DFT results

## ordered Sn$_{0.5}$Si$_{0.5}$O$_{2}$ (space group Cmmm, orthorhombic), (001) plane strained biaxially by -2%
r2SCAN results
calculated minimum direct energy gap: 3.383 eV

## WSSe (space group P3m1), +1.5% uniaxial strain along [11-20]
HSE06@PBE results
calculated minimum direct energy gap: 1.367 eV
lab value: WSSe (alloy, P63/mmc): optical gap 1.77 eV (1 layer, micro-photoluminescence peak)

## silicon dioxide (space group P6$_{2}$22, hexagonal), under biaxial strain of +2.4% in the (10$\bar{1}$0) plane, other dimensions fixed
HSE06@PBE results
calculated minimum direct energy gap: 7.266 eV
lab value: unstrained SiO2 (P42/mnm): optical gap 8.75 eV (single crystal, 290 K, optical absorption threshold)

## W3MoSe8 (space group Imm2), -1% biaxial strain in the (001) plane
LDA results
calculated minimum direct energy gap: 1.242 eV

## In2GaAlAs4 (space group P-4m2, tetragonal)
HSE06 results
calculated minimum direct energy gap: 0.666 eV

## WMoSe4, sheet
HSEsol results
remark: doubtful: the step to a band edge, which was taken from another method's bands, may not hold here
calculated minimum direct energy gap: 0.463 eV

## tausonite (strontium titanium oxide), 2 GPa
PBE0 results
calculated minimum direct energy gap: 4.449 eV
lab value: SrTiO3 (perovskite, Pm-3m) at ambient pressure: smallest direct gap 3.75 eV (ellipsometry)

## In$_{6}$Se$_{5}$S, two-dimensional structure, uniaxial strain of +1% parallel to the shortest primitive vector
r2SCAN+D3(BJ) results
calculated minimum direct energy gap: 2.069 eV

## γ-germanium(IV) nitride (space group Fd$\bar{3}$m, cubic), -1.5% axial strain in the [001] direction
PW91 results
calculated minimum direct energy gap: 2.004 eV

## ordered Mg$_{0.4}$Zn$_{0.6}$O (space group R3m, rhombohedral), 6 GPa
vdW-DF2 results
calculated minimum direct energy gap: 1.621 eV
lab value: Mg0.4Zn0.6O (alloy, wurtzite, P63mc): optical gap 4.35 eV (film, 298 K, approximate, excitonic absorption edge, barrier layers, optical transmittance)

## cubic perovskite lanthanum aluminum oxide
GW (G0W0@PBE) results
calculated minimum direct energy gap: 4.927 eV
lab value: LaAlO3 (R-3c): band gap 5.6 eV (single crystal, optical measurement)

## ZrSi$_{4}$C$_{5}$ (space group R3m, rhombohedral), keeping the GeSi$_{4}$C$_{5}$ lattice
r2SCAN results
calculated minimum direct energy gap: 0.886 eV

## Al$_{5}$In$_{2}$PAs$_{6}$ (space group Cm, monoclinic), shear strain of +1.8% between the [100] and [010] directions
HSE06@PBE results
calculated minimum direct energy gap: 1.916 eV

## ordered Al$_{1.5}$Ga$_{0.5}$O$_{3}$ (space group Cm, monoclinic)
PBEsol results
calculated minimum direct energy gap: 3.789 eV
lab value: Al1.5Ga0.5O3 (alloy, R-3c): band gap 7.88 eV (film, XPS energy-loss onset)

## ZrHf$_{2}$S$_{4}$Se$_{2}$, two-dimensional structure
r2SCAN results
calculated minimum direct energy gap: 1.349 eV

## SbPO5 (space group C2/c)
HSE06@PBE results
calculated minimum direct energy gap: 4.941 eV

## zinc(II) selenide (space group P4/nmm, tetragonal), (001) plane strained biaxially by -1.5%
PBE+D3(BJ) results
calculated minimum direct energy gap: 1.639 eV
lab value: ZnSe (F-43m): band gap 2.7 eV (p-type)

## Sn$_{3}$TiO$_{8}$ (space group Cmmm, orthorhombic)
LDA results
calculated minimum direct energy gap: 1.937 eV

## calcium magnesium silicide (space group Pnma, orthorhombic), (001) plane strained biaxially by -1.5%
r2SCAN results
remark: doubtful: the gap is so narrow that the bands may be crossed or inverted
calculated minimum direct energy gap: 0.168 eV
lab value: unstrained CaMgSi (Pnma): band gap 0.26 eV (photoemission)

## ordered Hf$_{0.75}$Zr$_{0.25}$O$_{2}$ (space group Pmmm, orthorhombic)
r2SCAN results
calculated minimum direct energy gap: 4.025 eV

## Sn$_{2}$LaNaO$_{6}$ (space group Fm$\bar{3}$m, cubic)
mBJ results
calculated minimum direct energy gap: 2.926 eV

## wurtzite silicon carbide, initial structure: wurtzite
PBEsol results
calculated minimum direct energy gap: 3.841 eV
lab value: SiC (3C, F-43m): smallest direct gap 6.0 eV (298 K)

## γ-gallium(II) selenide, (0001) plane strained biaxially by -0.8%
PBEsol+D3(BJ) results
calculated minimum direct energy gap: 0.851 eV
lab value: unstrained GaSe (R3m): band gap 2.0 eV

## HfZrO4 (space group P-4m2)
HSE06 results
calculated minimum direct energy gap: 6.088 eV

## HgCd$_{4}$S$_{2}$Te$_{3}$ (space group Cm, monoclinic), (100) plane strained biaxially by +2%
PBE results
calculated minimum direct energy gap: 0.157 eV

## WMoSSe3 (space group Cm), +5.4% shear strain between [010] and [100]
HSE06@PBE results
remark: doubtful: the k-points may have missed a band edge, or a crossing of bands
calculated minimum direct energy gap: 1.780 eV

## Li$_{6}$Cl$_{5}$I (space group Cmmm, orthorhombic)
PBEsol results
calculated minimum direct energy gap: 5.463 eV

## Zn$_{2}$GeSiN$_{4}$ (space group P2$_{1}$, monoclinic)
HSE06@PBE results
calculated minimum direct energy gap: 4.362 eV

## Sn$_{3}$HfS$_{8}$ (space group P2/m, monoclinic), (001) plane strained biaxially by +1%
HSE06@PBE results
calculated minimum direct energy gap: 1.468 eV

## Ge2SiN4 (space group Pm), +2% uniaxial strain along [010]
HSE06 results
calculated minimum direct energy gap: 4.680 eV

## lithium bismuthate (space group R$\bar{3}$, rhombohedral)
PBE+D3 results
calculated minimum direct energy gap: 0.978 eV
lab value: LiBiO3 (Pccn): optical gap 1.7 eV (diffuse reflectance)

## antifluorite lithium telluride (space group Fm$\bar{3}$m, cubic), 2 GPa
GW (G0W0@PBEsol) results
calculated minimum direct energy gap: 4.814 eV